Task: estimate the hybrid DFT (HSE06) result for a neutral Rh vacancy (12-fold site) in Ce4Rh12Si (Im-3m) (34-atom cell).
Answer: DOS within ~0.4 eV of EF 0.646 states/eV per atom

Task: estimate the SG4 result for ScNiAl4 (P21/m).
Answer: DOS within ~0.4 eV of EF 0.330 states/eV per atom

Task: estimate the DFT (r2SCAN) result for a neutral Ti vacancy (site 4 of 5) in Ti5NbC3N3 (P3m1) (48-atom cell).
Answer: DOS within ~0.4 eV of EF 0.305 states/eV per atom

Task: estimate the HISS result for Pb_Nb in ordered Ta₀.₅Nb₀.₅W (F-43m, cubic) (site fraction 1/8) (remark: doubtful).
Answer: DOS within ~0.4 eV of EF 0.562 states/eV per atom

Task: estimate the DFT-PBEsol result for Sb2 Ta1 Ti5 (P-4m2, tetragonal).
Answer: DOS within ~0.4 eV of EF 1.358 states/eV per atom

Q: What does r2SCAN+rVV10 give for V_K⁰ (6-fold site) in K3 Mn2 O8 (R-3m, rhombohedral) (simulation box of 26 atoms)?
A: The DOS within ~0.4 eV of EF is 0.296 states/eV per atom, the spin polarisation in the vicinity of the Fermi level is 67.17 %, the total spin magnetic moment of the cell is 0.999 Bohr magnetons and the highest spin moment of any atom is 0.426 Bohr magnetons.

Q: What does r2SCAN+SOC give for Ag2 Au1 Sn1 (Cmcm, orthorhombic)?
A: The DOS within ~0.4 eV of EF is 0.312 states/eV per atom.

Task: estimate the HSE12 result for Hᵢ⁰ in Al11 Hf5 (P4mm, tetragonal) (simulation box of 32 atoms).
Answer: DOS within ~0.4 eV of EF 0.245 states/eV per atom

Task: estimate the r2SCAN+SOC result for Mg substituting for In in ZrIn6 (Fm-3m) (1 in 24).
Answer: DOS within ~0.4 eV of EF 0.492 states/eV per atom

Q: What does hybrid DFT (HSE06) give for Scᵢ⁰ in Pt1 Sc6 Te2 (P31m, trigonal) (simulation box of 27 atoms)?
A: The DOS within ~0.4 eV of EF is 0.638 states/eV per atom.

Task: estimate the DFT (r2SCAN) result for Ni_Ru in Mg7 Ru1 Y3 (P6₃/mmc, hexagonal) (site fraction 1/4).
Answer: DOS within ~0.4 eV of EF 0.635 states/eV per atom

Task: estimate the hybrid DFT (HSE06) result for Hf4Zr3C3N4 (Cm).
Answer: DOS within ~0.4 eV of EF 0.199 states/eV per atom

Q: What does TM give for IrGaO4 (I41md)?
A: The DOS within ~0.4 eV of EF is 0.380 states/eV per atom.

Q: What does MS0 give for Si_Pt in B20 PtAl (x_Si = 3.12%)?
A: The DOS within ~0.4 eV of EF is 0.159 states/eV per atom.

Q: What does SOGGA give for Au2 Pt1 Y1 (I-4m2, tetragonal)?
A: The DOS within ~0.4 eV of EF is 0.333 states/eV per atom.

Task: estimate the vdW-DF3-opt1 result for Ti2CrRh (P4/mmm).
Answer: DOS within ~0.4 eV of EF 0.831 states/eV per atom

Q: What does optB88-vdW give for Cu_Fe in B2 Fe1 W2 (P4/mbm, tetragonal) (site fraction 1/6)?
A: The DOS within ~0.4 eV of EF is 0.529 states/eV per atom, the spin polarisation in the vicinity of the Fermi level is -26.13 %, the total spin magnetic moment of the cell is 8.199 Bohr magnetons and the highest spin moment of any atom is 1.581 Bohr magnetons.

Task: estimate the TM result for Ir1 La2 Pt3 Si4 (P-4m2, tetragonal).
Answer: DOS within ~0.4 eV of EF 0.489 states/eV per atom

Experimentally, NpS (Fm-3m) has an ordered moment of 0.7 μB (for Np).
Task: estimate the DFT (r2SCAN) result for NpS (Fm-3m).
Answer: DOS within ~0.4 eV of EF 1.478 states/eV per atom, spin polarisation in the vicinity of the Fermi level 65.84 % and highest spin moment of any atom 3.638 Bohr magnetons

Q: What does OFR2 give for Ge1 Ni1 Si1 Y6 (P-6, hexagonal)?
A: The DOS within ~0.4 eV of EF is 1.244 states/eV per atom and the enthalpy of mixing ΔH_mix from the P-62m end members Y₆NiSi₂ and Y₆NiGe₂ is -0.346 meV per atom.

Task: estimate the r2SCAN+SOC result for Mg_Ti (6-fold site) in titanium aluminium carbide 312 MAX phase (site fraction 1/24).
Answer: DOS within ~0.4 eV of EF 0.291 states/eV per atom

Task: estimate the r2SCAN+D3(BJ)-ATM result for Ga1 Pd2 Y2 (P4/mbm, tetragonal).
Answer: DOS within ~0.4 eV of EF 0.551 states/eV per atom

Q: What does DFT (r2SCAN) give for ordered LaAl₀.₂₅In₀.₇₅O (I4mm, tetragonal)?
A: The DOS within ~0.4 eV of EF is 0.411 states/eV per atom and the enthalpy of mixing ΔH_mix from the P4/nmm end members LaInO and LaAlO is 2.307 meV per atom.

Task: estimate the AM05 result for Li substituting for Ag in AgCu5Zn4 (P4/mmm) (1 in 4).
Answer: DOS within ~0.4 eV of EF 0.263 states/eV per atom